Computed values

Crystal & Symmetry & Case & Functional & Result & experimental value \\
\hline
triclinic BaFe2O3(OH)2·9H2O & P-1 & - & r2SCAN+U+rVV10 & formation energy from the elements -1.27 eV/atom & - \\
YNiTiS5 & Pbam & - & r2SCAN+rVV10 & volume per atom 19.2 Å3/atom & - \\
tetragonal NiPd5Te & P4/mmm & double counting: fixed, bands: r2scan, kelvin: 600 & r2SCAN+DMFT at 600 K with a fixed double counting, paramagnetic & DMFT spectral gap in the paramagnetic state 0.0 eV; largest long-lived local moment along one axis in paramagnetic DMFT 0.81 μB; largest single-axis instantaneous local moment from dynamical mean-field theory 1.04 μB & - \\
triclinic CrIn2Te6 & P-1 & - & r2SCAN+rVV10 & magnetization M 0.00 μ_B/atom & - \\
trigonal In2NiSb3 & P3 & - & r2SCAN+rVV10 & formation energy from the elements -0.16 eV/atom & - \\
monoclinic CoPdSr & P21/m & - & r2SCAN & D_calc 6.54 g/cm3; formation energy with respect to competing phases 47 meV/atom; atomization energy per atom 3.90 eV/atom; Fermi-level density of states 0.40 per eV per atom & - \\
orthorhombic CrIr & Pmma & - & r2SCAN & formation energy from the elements -0.25 eV/atom & - \\
monoclinic InO5RuSr & C2/c & - & r2SCAN & highest magnetic moment on any atom 1.56 μB; magnetic polarization J 0.00 T; min(E_non-FM) − EFM -151 meV per magnetic atom & - \\
hexagonal AuNNiO5 & P63/m & - & r2SCAN+rVV10 & computed energy gap 1.80 eV & - \\
tetragonal B2Li2NiRh5 & P4/mbm & - & r2SCAN & shear modulus of elasticity 72 GPa; elastic modulus (E) 191 GPa & - \\
zinc-blende CdSe & F-43m & - & DD-r2SCANH with spin-orbit coupling & excess of the smallest direct bandgap over the fundamental bandgap at the DD-r2SCANH level 0.00 eV & - \\
BiGa3O6 & Pbcm & - & r2SCAN & formation energy from the elements -1.86 eV/atom & - \\
hexagonal Nb3S6Ti & P6322 & double counting: fixed, bands: pbesol, kelvin: 600 & PBEsol+DMFT at 600 K with a fixed double counting & magnetic-ion character at the poorer band edge in DMFT, set to 0 if gapless or if a wide band determines the gap 0.00 % & - \\
trigonal C3Cr6GaLiMg & P312 & - & r2SCAN & computed energy gap 0.00 eV & - \\
TiV5ZnGa & Cmmm & - & r2SCAN & bulk elastic modulus 130 GPa & - \\
tetragonal B2FeRh5Sc2 & P4/mbm & - & r2SCAN & highest magnetic moment on any atom 3.47 μB; magnetic polarization J 0.42 T; absolute DOS spin polarization at EF 8 %; min(E_non-FM) − EFM 47 meV per magnetic atom & saturation moment per atom 0.33 μB (ordered Ti3Co5B2 type, maximum measured value) \\
wurtzite magnesium telluride & - & - & diffusion Monte Carlo on cohesion (with LDA's fixed nodes) & E_coh (DMC) 3.10 eV/atom & MgTe (phase not stated): cohesive energy 132 kcal/mol (four-coordinate structure) \\
tetragonal strontium tetraborate & P41212 & - & QSGW with the vertex & vertex-corrected QSGW band gap 12.04 eV; minimum direct band gap from QSGW with vertex corrections 12.39 eV & SrB4O7 (orthorhombic Pmn21): optical gap 10.33 eV (optical absorption edge) \\
tetragonal CoFe5N2Pd2 & I4/mmm & - & r2SCAN & magnetization M 1.65 μ_B/atom & - \\
KBC2O6 & C2 & - & HSE06 & HSE06 bulk modulus 28 GPa; shear modulus (HSE06) 17 GPa; Young's modulus calculated with HSE06 41 GPa; proportion of the volume reduction under hydrostatic pressure taken up along the direction of lowest linear compressibility -38.2 %; G_min 3.3 GPa & - \\
orthorhombic B12Co2Ti4V & Immm & - & r2SCAN & D_calc 5.22 g/cm3; formation energy with respect to competing phases 28 meV/atom; atomization energy per atom 6.51 eV/atom; Fermi-level density of states 0.23 per eV per atom & - \\
monoclinic Co2N5TaZr2 & C2/m & - & r2SCAN & volume per atom 11.1 Å3/atom & - \\
tetragonal AuCa4LiSi2 & I4/mcm & - & r2SCAN & formation energy from the elements -0.51 eV/atom & - \\
rhombohedral Cr7LaO18V6 & R3 & - & HSE06 & formation energy from the elements -2.46 eV/atom & - \\